Computed values

At the WC level, monoclinic BaAsBS$_4$ (space group C2/m) shows a theoretical band gap of 2.12 eV. When unstrained BeO (P63mc) is measured, the band gap is 10.4 eV. According to WC, wurtzite BeO (-2.25% uniaxial strain along [0001]) has a theoretical band gap of 7.44 eV. According to LDA, rhombohedral Y$_2$N (space group R$\bar{3}$m) has a theoretical band gap of 0.00 eV. At the r²SCAN level, trigonal Ti$_3$S$_2$Se$_4$ (space group P3m1) (+0.5% biaxial strain in the (0001) plane) shows a theoretical band gap of 0.00 eV. At the LDA level, orthorhombic Ca$_2$Y$_2$AgAuTe$_6$ (space group Amm2) shows a theoretical band gap of 0.62 eV. At the HSE06 level, orthorhombic HfSc$_3$Co$_2$ (space group Fmm2) shows a theoretical band gap of 0.00 eV. According to PBEsol, monoclinic CeZrPd$_2$Sb$_2$ (space group C2/m) has a theoretical band gap of 0.00 eV. According to GFN1-xTB (tight binding), GeSi9C2 (space group Pmm2) (+2.4% uniaxial strain along [100], other dimensions held) has a theoretical band gap of 0.33 eV. Measurements on unstrained SnS2 (4-layer polytype, P63mc) find a band gap of 2.22 eV (optical absorption). According to GW (G₀W₀@r2SCAN), 4H-SnS2 (space group P63mc) (+3.6% shear strain between [0001] and [1-100]) has a theoretical band gap of 2.50 eV. According to HSE06, BaCaBiSbO6 (space group R3) has a theoretical band gap of 3.27 eV. According to evGW@r2SCAN, orthorhombic GeH$_3$Cl (space group Cmc2$_1$) (at 1.5 GPa) has a theoretical band gap of 8.44 eV. According to rev-vdW-DF2, trigonal GaPSiSe (space group P3m1) has a theoretical band gap of 0.55 eV.